DFT results

hexagonal close-packed Mg, -2% isotropic strain within the (0001) plane
functional: PBE
density of states within about 0.2 eV of the Fermi level: 0.404 states/eV per atom
mean Fermi velocity: 10.01 10⁵ m/s
mean in-plane stress, positive in tension: -1.658 GPa

TiNbAlC (No. 164), uniaxial strain ε = +3.6% along [0001]
functional: PBE
density of states within about 0.2 eV of the Fermi level: 0.309 states/eV per atom
energy relative to the unstrained cell: 13.54 meV/atom
uniaxial stress, positive in tension: 8.430 GPa

Cr₂Te₃ (No. 148), +1% isotropic strain within the (11-20) plane
functional: PBEsol
density of states within about 0.2 eV of the Fermi level: 0.320 states/eV per atom
spin polarisation near the Fermi level: 77.40 %
largest spin moment on one atom: 3.015 μB
energy relative to the unstrained cell: 1.302 meV/atom
mean in-plane stress, positive in tension: 0.885 GPa
expt.: Cr2Te3 (P-31c): ordered moment 2.78 μB (for Cr, the largest of three Cr sites, by neutron scattering, on a single crystal)

rock-salt ZrN (Fm-3m), +2% biaxial strain in the (001) plane
functional: vdW-DF-cx
density of states within about 0.2 eV of the Fermi level: 0.343 states/eV per atom
mean Fermi velocity: 9.819 10⁵ m/s
energy relative to the unstrained cell: 17.82 meV/atom
mean in-plane stress, positive in tension: 11.50 GPa

Pd2GeSi (P4mm), +1.5% shear strain between [110] and [001]
functional: revTPSS
density of states within about 0.2 eV of the Fermi level: 0.253 states/eV per atom
mean Fermi velocity: 7.229 10⁵ m/s

tetragonal PdF₂
functional: PBEsol
density of states within about 0.2 eV of the Fermi level: 0.766 states/eV per atom

CuO (No. 131), +2% isotropic strain within the (001) plane
functional: LDA
density of states within about 0.2 eV of the Fermi level: 0.525 states/eV per atom
mean Fermi velocity: 3.150 10⁵ m/s
energy relative to the unstrained cell: 5.451 meV/atom
mean in-plane stress, positive in tension: 4.122 GPa

NiFe (No. 166), +1.5% isotropic strain within the (0001) plane
functional: PBE
density of states within about 0.2 eV of the Fermi level: 0.986 states/eV per atom
mean Fermi velocity: 3.274 10⁵ m/s
spin polarisation near the Fermi level: -66.15 %
largest spin moment on one atom: 2.611 μB
mean in-plane stress, positive in tension: 5.064 GPa
expt.: unstrained NiFe (alloy, Fm-3m): ordered moment 2.6 μB (for Fe, neutron diffuse scattering)

MnFe₄Co₂ (No. 42), +1.6% isotropic strain within the (001) plane
functional: PBE
density of states within about 0.2 eV of the Fermi level: 0.981 states/eV per atom
spin polarisation near the Fermi level: -2.55 %
largest spin moment on one atom: 2.682 μB
energy relative to the unstrained cell: 6.873 meV/atom
mean in-plane stress, positive in tension: 5.652 GPa

TaNb2N3 (Cm), +0.75% uniaxial strain along [010]
functional: PBE
density of states within about 0.2 eV of the Fermi level: 0.084 states/eV per atom

TiSeTe, sheet, on the lattice of HfSeTe
functional: PBEsol
density of states within about 0.2 eV of the Fermi level: 0.265 states/eV per atom

CdSnSb₂ (No. 160), -4.5% isotropic strain within the (0001) plane
functional: RPBE
density of states within about 0.2 eV of the Fermi level: 0.238 states/eV per atom
mean Fermi velocity: 5.487 10⁵ m/s

LaIr₃Si₂ (No. 191), under 5 GPa
functional: rev-vdW-DF2
density of states within about 0.2 eV of the Fermi level: 0.235 states/eV per atom

La₄InSnSi₄ (No. 83), lattice fixed to that of La₄InSnGe₄
functional: AM05
density of states within about 0.2 eV of the Fermi level: 0.422 states/eV per atom

HfZrTaN3 (P3m1)
functional: SCAN
density of states within about 0.2 eV of the Fermi level: 0.341 states/eV per atom

HgAl₅ (No. 10)
functional: r2SCAN
remark: doubtful: the k-mesh, or the interpolation on it, may be too coarse
density of states within about 0.2 eV of the Fermi level: 0.357 states/eV per atom

TiAgSi₂ (No. 129)
functional: PBEsol
density of states within about 0.2 eV of the Fermi level: 0.448 states/eV per atom

MoW₃ (No. 225)
functional: PBE
remark: doubtful: the k-mesh, or the interpolation on it, may be too coarse
density of states within about 0.2 eV of the Fermi level: 0.508 states/eV per atom
mean Fermi velocity: 5.269 10⁵ m/s

NiAs-type CrTe (No. 194), uniaxial [11-20] strain of +2%, laterally clamped
functional: optB88-vdW
density of states within about 0.2 eV of the Fermi level: 0.488 states/eV per atom
mean Fermi velocity: 3.715 10⁵ m/s
spin polarisation near the Fermi level: 60.63 %
largest spin moment on one atom: 3.699 μB
expt.: unstrained CrTe (NiAs type, P63/mmc): ordered moment 2.45 μB (for Cr)

hexagonal Co2Ge (P63/mmc), at 4.5 GPa
functional: PBEsol
density of states within about 0.2 eV of the Fermi level: 1.027 states/eV per atom

Co₂PdNiGe₄ (No. 6), uniaxial strain ε = -1% along [010]
functional: PBEsol
density of states within about 0.2 eV of the Fermi level: 0.350 states/eV per atom
energy relative to the unstrained cell: 0.365 meV/atom
uniaxial stress, positive in tension: -0.576 GPa

CdZnO2 (P4/nmm), on the lattice of GeZnO2
functional: WC
density of states within about 0.2 eV of the Fermi level: 0.319 states/eV per atom

Bi2O2Te (R-3m), on the lattice of Bi2O2Se
functional: r2SCAN+D4
density of states within about 0.2 eV of the Fermi level: 0.138 states/eV per atom

MoPI (No. 187)
functional: rev-vdW-DF2
density of states within about 0.2 eV of the Fermi level: 0.832 states/eV per atom
spin polarisation near the Fermi level: 53.71 %
largest spin moment on one atom: 1.524 μB